Q: What does r2SCAN give for monoclinic ZrTeO5 (C2/c, no. 15)?
A: The mean atomic volume is 13 A^3/atom.

Task: estimate the rev-vdW-DF2 result for orthorhombic BOBr (Pnma, no. 62).
Answer: mean atomic volume 20 A^3/atom

Task: estimate the r2SCAN+rVV10 result for cubic Li2FeO4 (Fd-3m, no. 227).
Answer: mean atomic volume 9 A^3/atom

Q: What does r2SCAN give for tetragonal BeHfTe (P4/nmm, no. 129)?
A: The mean atomic volume is 22 A^3/atom.

Q: What does LDA give for rhombohedral La2Pt6Si (R-3m, no. 166)?
A: The mean atomic volume is 18 A^3/atom.

Task: estimate the LDA result for tetragonal Ta7Si5As6S (P-4m2, no. 115).
Answer: mean atomic volume 16 A^3/atom

Task: estimate the r2SCAN result for monoclinic NaLi2VSi4O12 (P2_1, no. 4).
Answer: mean atomic volume 11 A^3/atom

Task: estimate the r2SCAN+rVV10 result for rhombohedral K3Rh9In3Sn8 (R-3m, no. 166) (non-spin-polarized).
Answer: mean atomic volume 23 A^3/atom

Task: estimate the r2SCAN result for orthorhombic Hf3S (Cmcm, no. 63).
Answer: mean atomic volume 19 A^3/atom

Q: What does r2SCAN give for Ni5Fe4Te4 (I4/m)?
A: The mean atomic volume is 17 A^3/atom.

Q: What does r2SCAN give for orthorhombic Ag2CdGeS4 (Pna2_1, no. 33)?
A: The mean atomic volume is 23 A^3/atom.

Q: What does r2SCAN give for orthorhombic Nb2ReRuAu2 (Pmma, no. 51)?
A: The mean atomic volume is 17 A^3/atom.

Experimentally, NbTe2 (C2/m) has a volume of 26.20 Å³/atom (diffraction).
Q: What does r2SCAN+rVV10 give for 2H-niobium ditelluride?
A: The mean atomic volume is 27 A^3/atom.

Task: estimate the r2SCAN result for Ba2TiPoO6 (Fm-3m).
Answer: mean atomic volume 15 A^3/atom

Q: What does r2SCAN give for tetragonal PdZnAl4As4 (I-4, no. 82)?
A: The mean atomic volume is 23 A^3/atom.

Task: estimate the r2SCAN+rVV10 result for cubic Mg4N2Se (Fd-3m, no. 227).
Answer: mean atomic volume 15 A^3/atom

Task: estimate the r2SCAN result for monoclinic NdThTaSiO8 (C2, no. 5).
Answer: mean atomic volume 13 A^3/atom

Q: What does r2SCAN give for monoclinic Ti22N29 (C2/m, no. 12)?
A: The mean atomic volume is 11 A^3/atom.

Q: What does r2SCAN give for tetragonal CaTh(AsO4)2 (I-4, no. 82)?
A: The mean atomic volume is 12 A^3/atom.

Q: What does r2SCAN+rVV10 give for orthorhombic Mg14SiTe16 (Cmm2, no. 35)?
A: The mean atomic volume is 33 A^3/atom.

Q: What does r2SCAN give for triclinic Co4Ge3As (P-1, no. 2)?
A: The mean atomic volume is 13 A^3/atom.

Task: estimate the r2SCAN result for Li15MnO8 (Pm).
Answer: mean atomic volume 8 A^3/atom

Task: estimate the r2SCAN+U result for NaFeTiO4 (Pmc21).
Answer: mean atomic volume 10 A^3/atom

Task: estimate the vdW-DF-cx result for trigonal Ga4TeSe3 (P3m1, no. 156).
Answer: mean atomic volume 26 A^3/atom